{"compound": "ruthenium tetraphosphide (RuP4)", "space_group": "#20", "lab value": "RuP4 (r, CdP4 type, P21/c): band gap 0.38 eV (powder, 300 to 500 K, thermal gap, twice the resistivity activation energy, resistivity vs temperature)", "method": "optB88-vdW", "theoretical smallest direct gap [eV]": 1.257}
{"compound": "AsGaIn3P3", "space_group": "#6", "method": "B3PW91", "theoretical smallest direct gap [eV]": 1.329}
{"compound": "β-YPS", "space_group": "#12", "system": "at 3 GPa", "method": "r2SCAN0", "theoretical smallest direct gap [eV]": 7.730}
{"compound": "Al2InN4Sc", "space_group": "#12", "method": "LDA", "theoretical smallest direct gap [eV]": 1.994}
{"compound": "SnZnSSe", "space_group": "P3m1", "system": "+1% biaxial strain in the (0001) plane", "method": "GW (G0W0 from PBEsol)", "theoretical smallest direct gap [eV]": 1.462}
{"compound": "HfS6Sn2", "space_group": "#162", "method": "PBE0", "theoretical smallest direct gap [eV]": 2.494}
{"compound": "8H-SiC", "space_group": "P63mc", "system": "+3.6% shear strain between [11-20] and [1-100]", "lab value": "unstrained SiC (cubic, F-43m): smallest direct gap 6.0 eV (300 K)", "method": "evGW0@r2SCAN", "theoretical smallest direct gap [eV]": 3.766, "median energy of the optical transitions [eV]": 8.640}
{"compound": "Al6As3GaSb4", "space_group": "#160", "system": "+1.5% biaxial strain in the (0001) plane", "method": "HSE06", "theoretical smallest direct gap [eV]": 0.935, "energy relative to the unstrained cell [meV/atom]": 5.192, "mean in-plane stress, positive in tension [GPa]": 1.986}
{"compound": "Al2B2InP5", "space_group": "#20", "method": "vdW-DF-C09", "theoretical smallest direct gap [eV]": 0.524}
{"compound": "GaIn2N6Sc3", "space_group": "#6", "method": "HSE06", "theoretical smallest direct gap [eV]": 2.676}
{"compound": "BCuHgS4Zn", "space_group": "#82", "method": "AM05", "theoretical smallest direct gap [eV]": 1.050}
{"compound": "InO4ScZn", "space_group": "#160", "method": "HSE06", "theoretical smallest direct gap [eV]": 3.446}
{"compound": "Br3CsCu2", "space_group": "#63", "lab value": "optical gap 3.89 eV (powder, photoluminescence excitation peak at room temperature)", "method": "PBEsol", "theoretical smallest direct gap [eV]": 1.737}
{"compound": "Hg3MgS4", "space_group": "#160", "system": "+2% uniaxial strain along [1-100]", "method": "PBEsol+D3", "theoretical smallest direct gap [eV]": 0.161}
{"compound": "delta-GaSe", "space_group": "P63mc", "system": "+2.4% shear strain between [11-20] and [0001]", "lab value": "GaSe (P63mc): band gap 2.3 eV (film, 3 layers, 77 K, scanning tunnelling spectroscopy)", "method": "LDA", "theoretical smallest direct gap [eV]": 0.811}
{"compound": "Cl5Rb2SeV", "space_group": "#107", "system": "on the lattice of Rb2NbSeCl5", "method": "PBEsol", "theoretical smallest direct gap [eV]": 0.656}
{"compound": "2H beta-CCuNS", "system": "-1.5% uniaxial strain along [11-20]", "lab value": "CCuNS (rhombohedral beta-CCuNS, R3m): smallest direct gap 3.84 eV (film, UV-vis absorption)", "method": "DD-r2SCANH", "theoretical smallest direct gap [eV]": 4.197}
{"compound": "Cl6PdRa", "space_group": "#166", "method": "r2SCANh", "theoretical smallest direct gap [eV]": 1.675}
{"compound": "Bi3S3Sb", "space_group": "#11", "system": "+2% biaxial strain in the (100) plane", "method": "LDA", "theoretical smallest direct gap [eV]": 0.564}
{"compound": "Cl6InNa2Sc", "space_group": "#146", "system": "+2.25% uniaxial strain along [1-100]", "method": "HSEsol", "theoretical smallest direct gap [eV]": 3.676}
{"compound": "Br3C3N3", "space_group": "#15", "system": "on the lattice of C3Cl3N3", "method": "rVV10", "theoretical smallest direct gap [eV]": 2.966}
{"compound": "BeCu2SiTe4", "space_group": "#121", "method": "SCAN0", "theoretical smallest direct gap [eV]": 1.919}
{"compound": "CdCu2Se2SiTe2", "space_group": "#42", "method": "WC", "theoretical smallest direct gap [eV]": 0.151}
{"compound": "BrClK6O2", "space_group": "#65", "method": "DD-PBE0", "theoretical smallest direct gap [eV]": 3.741}